Calculated properties

compound & space group & case & measured & theory & remark & result \\
\hline
CdF$_{2}$ & - & isolated sheet & - & LDA & - & mean electron effective mass 0.54 m_e \\
Li$_{4}$SrSe$_{2}$I$_{2}$ & P4/mmm & - & - & PBEsol & - & mean electron effective mass 0.55 m_e \\
SnPtSe$_{4}$ & - & isolated sheet & - & rev-vdW-DF2 & - & theoretical band gap 0.79 eV \\
delafossite CuInO$_{2}$ & - & - & volume = 13.60 Å³/atom (diffraction) & PBEsol & - & volume 13.7 Å³/atom \\
Ru$_{2}$CoNi & P3m1 & - & - & MACE-MPA-0 (machine-learned potential) & without LO-TO splitting & highest zone-center phonon frequency 253 cm-1 \\
ScInO3 & R3c & - & - & PBEsol & - & volume 12.1 Å³/atom \\
RhPt & P4/mmm & -1.6% biaxial strain in the (110) plane & - & PBEsol & - & volume 14.0 Å³/atom \\
V$_{12}$AlGe$_{3}$ & Pmmm & - & - & PBE & - & largest spin moment on one atom 0.000 μB \\
MgTe & P6$_{3}$mc & - & MgTe (F-43m): band gap = 3.6 eV & r2SCAN+D3(BJ) & - & theoretical smallest direct gap 3.180 eV \\
CsFe2O3 & C2/m & - & - & PBE+U & - & largest spin moment on one atom 4.270 μB \\
alpha-GeTe & R3m & - & GeTe (Fm-3m): volume = 27.16 Å³/atom (diffraction) & PET-OMAD-S (machine-learned potential) & - & volume 26.1 Å³/atom \\
Ga2B3N3P2 & Cm & at 15 GPa & - & PBE & - & hole mass (harmonic mean over directions) 0.377 m_e \\
La$_{2}$ZrN$_{2}$S$_{2}$ & P-6m2 & - & - & SevenNet-l3i5 (machine-learned potential) & - & formation energy -1.43 eV/atom \\
LiEuSn & P6$_{3}$mc & - & - & PBE+U & - & net magnetic moment 2.43 μB/atom \\
Zr$_{2}$CO & Fd-3m & - & - & RPBE & - & density of states within about 0.4 eV of the Fermi level 0.286 states/eV per atom \\
Ta$_{2}$VN$_{3}$ & R32 & - & - & LDA & doubtful & density of states within about 0.2 eV of the Fermi level 0.068 states/eV per atom \\
Sn3Ge5 & P3m1 & - & - & PBE & - & volume 28.7 Å³/atom \\
Sr$_{2}$TiMnO$_{6}$ & P4/mmm & - & - & PET-OMat-S (machine-learned potential) & not the ground state & shear modulus (Hill average) 102.5 GPa; Young's modulus (Hill average) 249.2 GPa; elastic constant C11 269.4 GPa; elastic constant C12 79.45 GPa; elastic constant C13 81.03 GPa; elastic constant C33 297.6 GPa \\
Cd$_{3}$ZnTe$_{2}$Se$_{2}$ & Cmm2 & uniaxial [010] strain of +1.5% & - & LDA & - & volume 28.7 Å³/atom \\
TlNaI2 & P4/mmm & - & - & HSE06@PBE & - & theoretical band gap 2.48 eV \\
ilmenite-type LiTaO3 & R-3 & - & - & r²SCAN & - & lowest optical phonon at the zone centre (negative if imaginary) 120.0 cm⁻¹ \\
Pb2ScNbO6 & Amm2 & +1.5% uniaxial strain along [100] & unstrained Pb2ScNbO6 (alloy, Pm-3m): band gap = 3.2 eV (optical absorption edge) & BLYP & - & theoretical band gap 2.73 eV \\
WSeTe & P-6m2 & - & - & LDA & doubtful: it includes the strain energy of another functional's geometry & formation energy -0.29 eV/atom \\
rutile GeO$_{2}$ & - & - & formation enthalpy = -580 kJ/mol (α, tetragonal) & PBE+D3 & - & formation energy -1.69 eV/atom \\
In$_{3}$P$_{2}$As & Cm & - & - & r²SCAN & - & mean electron effective mass 0.06 m_e \\
MgGeN2 & P3m1 & - & - & r²SCAN & - & shear modulus (Hill average) 78.82 GPa; Young's modulus (Hill average) 200.0 GPa; elastic constant C11 270.2 GPa; elastic constant C12 98.99 GPa; elastic constant C13 66.88 GPa \\
Zn$_{8}$S$_{2}$Se$_{3}$Te$_{3}$ & Pm & - & - & Stillinger-Weber (force field) & - & volume 24.2 Å³/atom \\
MnO & R-3m & - & ordered moment = 4.7 μB (NaCl type, rhombohedrally distorted, for Mn) & WC & - & largest spin moment on one atom 4.351 μB \\
Nb$_{8}$C$_{3}$N$_{5}$ & Amm2 & +2.25% [010] uniaxial strain, lateral dimensions fixed & - & PBEsol & - & density of states within about 0.4 eV of the Fermi level 0.435 states/eV per atom; energy relative to the unstrained cell 13.03 meV/atom; uniaxial stress, positive in tension 17.05 GPa \\
Ir$_{2}$PtNiSi$_{4}$ & Amm2 & - & - & PBE & - & density of states within about 0.2 eV of the Fermi level 0.281 states/eV per atom \\
Ge4SSe3 & Pm & -3% biaxial strain in the (001) plane & - & rev-vdW-DF2 & - & longest distance from Ge to its first shell of neighbours 2.616 Å; strain normal to the (001) plane 0.869 % \\
ZnSnN$_{2}$ & P-6m2 & - & - & PBE+D3(BJ) & - & volume 14.8 Å³/atom \\